First-principles data

| crystal | space group | system | theory | remark | average volume per atom [Å3/atom] | experiment |
|---|---|---|---|---|---|---|
| Sc$_{2}$Cr$_{2}$CSi$_{2}$ | C2/m | +1% uniaxial strain along [001] | GGA-PBEsol | - | 14.0 | - |
| hexagonal La2O3 | P-3m1 | +1% biaxial strain in the (11-20) plane | PET-OMat-S (machine-learned potential) | - | 16.8 | unstrained La2O3 (Ia-3): volume = 18.62 Å³/atom (diffraction) |
| P | R$\bar{3}$m | at 4 GPa | LDA | - | 17.7 | P (Cmce) at ambient pressure: volume = 19.03 Å³/atom (293 K, diffraction) |
| AgCu$_{7}$ | P$\bar{6}$m2 | at 12 GPa | PET-OMat-S (machine-learned potential) | - | 12.7 | - |
| AuCuIn$_{2}$Bi$_{4}$ | P3m1 | - | GGA-PBEsol | - | 26.7 | - |
| BaScAuTe$_{3}$ | Cmcm | -1.6% biaxial strain in the (001) plane | PET-OMat-S+D3(BJ) (machine-learned potential) | - | 28.7 | - |
| SnZnSe$_{2}$ | I$\bar{4}$2d | - | r²SCAN | doubtful: it relaxed to a cell whose proportions differ from the given one's by over 8% | 26.3 | - |
| YIrIn | C2/m | - | PET-OMat-S (machine-learned potential) | doubtful: it relaxed to a cell whose proportions differ from the given one's by over 8% | 22.9 | - |
| hexagonal La$_{2}$O$_{2}$S | P$\bar{3}$m1 | -1% uniaxial strain along [1-100] | CHGNet 0.3.0 (machine-learned potential) | - | 19.8 | unstrained La2O2S (P-3m1): volume = 19.70 Å³/atom (diffraction) |
| MnRu$_{4}$CuGa$_{2}$ | P4/mmm | - | LDA | - | 12.6 | - |
| Pb$_{2}$ZnWO$_{6}$ | I4/m | - | GGA-PBEsol | - | 12.7 | - |
| CaCuAuSn2 | Cm | - | SevenNet-0 (machine-learned potential) | - | 23.5 | - |